SCAN gives BaAlBO3F2 [No. 190] a calculated widest band gap in the vicinity of the Fermi level of 7.163 eV and a calculated highest occupied to lowest unoccupied eigenvalue gap of 7.163 eV. Experiment gives BaAlBO3F2 (P-62c) an optical gap of 7.52 eV (UV absorption edge).
optB88-vdW gives a neutral Se-site vacancy (VSe) in SnZnSSe [No. 160] (28-atom host supercell) a calculated widest band gap in the vicinity of the Fermi level of 0.436 eV and a calculated highest occupied to lowest unoccupied eigenvalue gap of 0.436 eV.
DFT-LDA gives a neutral O-site vacancy (VO) (site 3 of 5) in SiO2 [No. 5] (24-atom host supercell) a calculated widest band gap in the vicinity of the Fermi level of 4.638 eV and a calculated highest occupied to lowest unoccupied eigenvalue gap of 4.638 eV. Experimentally, undoped SiO2 (phase not stated) has a band gap of 9.0 eV (300 K).
DFT (PBEsol) predicts that As substituting for Se (AsSe) in spinel CdAl2Se4 (dopant: As, 3.12%) has a calculated widest band gap in the vicinity of the Fermi level of 1.116 eV and a calculated highest occupied to lowest unoccupied eigenvalue gap of 0.000 eV. In experiments on undoped CdAl2Se4 (I-4), the band gap is 3.07 eV (single crystal, 85 K, transmittance and reflectance).